Q: What does HSE03 give for a sheet of orthorhombic GeS (space group Pnma) (3 layers)?
A: The electron affinity χ is 3.4 eV.
As measured, GeS (Pnma) has an electron affinity of 4.11 eV (photoemission ionisation energy minus band gap).

Task: estimate the GGA-PBEsol result for substitutional S on the O site (site 4 of 4) in monoclinic HZO (space group Pc) (1 of 16 replaced).
Answer: calculated widest gap in the density of states around E_F 3.216 eV and calculated E_LUMO − E_HOMO 3.216 eV